[DFT-r2SCAN] Zn2Co3O8 [P63mc]: calculated least direct gap = 0.53 eV
[DFT-HSE06] lithium calcium orthosilicate (Li2CaSiO4) [I-42m]: calculated least direct gap = 7.80 eV
[DFT-HSE06] B20 RuGe: calculated least direct gap = 0.70 eV, density = 10.26 g/cm³, energy above competing phases = -46 meV/atom [experimental value: band gap = 0.15 eV (B20 cubic, ceramic, electrical resistivity)]
[DFT-HSE06] SrV3O7 [Pmmn]: calculated least direct gap = 3.91 eV, density = 3.81 g/cm³, energy above competing phases = -10 meV/atom
[DFT-HSE06] Ag2CdSiO4 [I-4]: calculated least direct gap = 2.19 eV, density = 6.44 g/cm³, energy above competing phases = 78 meV/atom
[DFT-HSE06] SrLu2Te4 [Pnma]: calculated least direct gap = 1.48 eV
[DFT-HSE06] Sr3Y2O6 [I4/mmm]: calculated least direct gap = 4.39 eV
[DFT-HSE06] MgZnTeSe [R3m]: calculated least direct gap = 2.54 eV, calculated band gap with spin-orbit coupling = 2.25 eV